{"formula": "tungsten disulfide", "sg": "Fd-3m", "xc": "GGA-PBEsol", "isotropic Poisson ratio (VRH)": 0.226, "longitudinal wave speed cL in a polycrystal [km/s]": 4.531, "speed of sound (shear waves, polycrystal) [km/s]": 2.696, "Debye temperature derived from elastic moduli [K]": 347.1, "measured": "WS2 (2M (monoclinic, 1T' layers), C2/m): Debye temperature = 213.4 K (powder, calorimetric, heat capacity)"}
{"formula": "InAlS3", "sg": "Cm", "case": "-2% uniaxial strain along [010]", "xc": "B3LYP", "computed bandgap energy [eV]": 2.15}
{"formula": "cubic Laves phase Al2Ca", "xc": "vdW-DF-cx", "volume [Å^3/atom]": 21.1, "measured": "volume = 21.49 Å³/atom (diffraction)"}
{"formula": "AsAuCs2I6", "sg": "P4/mmm", "xc": "GGA-PBEsol", "enthalpy of formation [eV/atom]": -0.88}
{"formula": "intermetallic AuAg2In2", "sg": "Aea2", "xc": "LAK", "average DOS within approximately ±0.2 eV of the Fermi level [states/eV per atom]": 0.367}
{"formula": "CuGeMg2O4", "sg": "Cm", "case": "+1.5% [001] uniaxial strain", "xc": "rev-vdW-DF2", "average DOS within approximately ±0.2 eV of the Fermi level [states/eV per atom]": 0.340, "strain energy [meV/atom]": 0.620, "uniaxial stress (tension positive) [GPa]": 1.411}
{"formula": "CdSSeZn", "sg": "P3m1", "xc": "GGA-PBEsol", "enthalpy of formation [eV/atom]": -0.64}
{"formula": "AsIn2P", "sg": "P-4m2", "case": "+3% biaxial strain parallel to (001)", "xc": "GGA-PBE", "volume [Å^3/atom]": 28.7}
{"formula": "Mn4Se3Te", "case": "sheet, -0.75% uniaxial strain along a shortest lattice vector", "xc": "GGA-PBEsol", "magnetic moment [μB/atom]": 0.69}
{"formula": "GeSi5", "sg": "C2/m", "case": "-1.5% [001] uniaxial strain", "xc": "GGA-PBEsol", "cell parameter a [Å]": 6.694, "b [Å]": 11.60, "unit cell dimension c [Å]": 6.279, "D_calc [g/cm^3]": 2.903, "mean nearest-neighbour (NN) spacing [Å]": 2.351, "min. Ge–1NN distance [Å]": 2.389}
{"formula": "bismuth oxide", "sg": "P-3m1", "xc": "GGA-PBE", "volume [Å^3/atom]": 15.8, "measured": "Bi2O3 (P-421c): volume = 16.91 Å³/atom (diffraction)"}
{"formula": "CGe4Si3Sn2", "sg": "R3m", "xc": "GGA-PBEsol", "volume [Å^3/atom]": 21.6}
{"formula": "2H-zinc sulfide", "case": "under biaxial strain of +2% in the (0001) plane, other dimensions fixed", "xc": "GGA-PBE", "computed minimum direct band gap [eV]": 1.929, "measured": "unstrained ZnS (2H, P63mc): band gap = 3.91 eV (2 K, gap at Gamma)"}
{"formula": "Ba2LaTaO6", "sg": "R-3", "case": "+3% biaxial strain in the (0001) plane", "xc": "HSE06@PBE", "computed bandgap energy [eV]": 4.98}
{"formula": "intermetallic Ta6Mo", "sg": "C2/m", "case": "+3% [010] uniaxial strain", "xc": "GGA-PBE", "average DOS within approximately ±0.2 eV of the Fermi level [states/eV per atom]": 1.102}
{"formula": "Ti2C", "sg": "R-3m", "case": "-1% biaxial strain in the (10-10) plane", "xc": "GGA-PBE", "average DOS within approximately ±0.2 eV of the Fermi level [states/eV per atom]": 0.597, "⟨vF⟩ [10⁵ m/s]": 2.994, "strain energy [meV/atom]": 2.258, "mean in-plane normal stress in the tension-positive convention [GPa]": -2.985}
{"formula": "intermetallic LiLaAg2", "sg": "P4/mmm", "xc": "PET-OMAD-S (machine-learned potential)", "second-order elastic constant C44 [GPa]": 20.08, "isotropic Poisson ratio (VRH)": 0.343, "longitudinal wave speed cL in a polycrystal [km/s]": 3.106, "speed of sound (shear waves, polycrystal) [km/s]": 1.520, "Debye temperature derived from elastic moduli [K]": 178.9}
{"formula": "Cu5CdO6", "sg": "Cm", "xc": "MACE-MPA-0 (machine-learned potential)", "polycrystalline shear modulus in the Voigt-Reuss-Hill approximation [GPa]": 22.26, "aggregate Young's modulus Y (VRH) [GPa]": 58.18, "isotropic Poisson ratio (VRH)": 0.307, "longitudinal wave speed cL in a polycrystal [km/s]": 3.688, "speed of sound (shear waves, polycrystal) [km/s]": 1.947, "Debye temperature derived from elastic moduli [K]": 280.0}
{"formula": "rock-salt InN", "sg": "Fm-3m", "case": "+2.4% biaxial strain in the (001) plane", "xc": "LDA+SOC", "remark": "doubtful", "average DOS within approximately ±0.2 eV of the Fermi level [states/eV per atom]": 0.023}
{"formula": "Ba3TaTi2O9", "sg": "P4/mmm", "case": "-4.5% uniaxial strain along [100], other dimensions held", "xc": "GGA-PBE", "magnetic moment [μB/atom]": 0.00}
{"formula": "B2 AgSc", "xc": "MS2", "average DOS within approximately ±0.2 eV of the Fermi level [states/eV per atom]": 0.725, "⟨vF⟩ [10⁵ m/s]": 5.229}
{"formula": "thallium nickel fluoride Tl2NiF5", "sg": "Cmcm", "xc": "PBE+U", "magnetic moment [μB/atom]": 0.00}
{"formula": "cadmium zinc telluride CdZnTe2", "sg": "P3m1", "xc": "PBEsol+D3", "volume [Å^3/atom]": 29.9}
{"formula": "indium aluminum arsenide In3Al2As5", "sg": "Cm", "case": "+1.5% biaxial strain parallel to (100)", "xc": "MACE-MPA-0+D3(BJ) (machine-learned potential)", "strain energy [meV/atom]": 3.794, "mean in-plane normal stress in the tension-positive convention [GPa]": 1.541}
{"formula": "BrGe2P", "case": "2D form, both in-plane lattice constants changed by +2%", "xc": "GGA-PBEsol", "E_vac − E_CBM [eV]": 4.51}
{"formula": "C", "sg": "Fd-3m", "xc": "GW (G₀W₀@PBE)", "computed bandgap energy [eV]": 5.48, "measured": "band gap = 5.5 eV (diamond, bulk)"}
{"formula": "AlIMgSe2", "sg": "P2/m", "case": "strained +3.6% in shear between [001] and [010]", "xc": "PBE+D3(BJ)", "strain energy [meV/atom]": 1.272, "σ_shear [GPa]": 0.428}
{"formula": "Ga7AlP2As6", "sg": "R3", "xc": "GGA-PBEsol", "volume [Å^3/atom]": 20.2}
{"formula": "tantalum palladium germanide TaPdGe", "sg": "P4/nmm", "xc": "LDA", "remark": "doubtful: it includes the strain energy of another functional's geometry", "enthalpy of formation [eV/atom]": -0.23}
{"formula": "HfZrS4", "sg": "P-4m2", "xc": "GGA-PBEsol", "remark": "doubtful", "hole conductivity effective mass (directional harmonic mean) [m_0]": 0.347}
{"formula": "Li12Bi4SO11", "sg": "Amm2", "xc": "GGA-PBEsol", "volume [Å^3/atom]": 12.5}
{"formula": "CFKO3Sr", "sg": "P-6m2", "case": "+4.5% [0001] uniaxial strain", "xc": "PBE+D3(BJ)-ATM", "remark": "without LO-TO splitting", "highest optical phonon frequency at Γ [cm⁻¹]": 1406}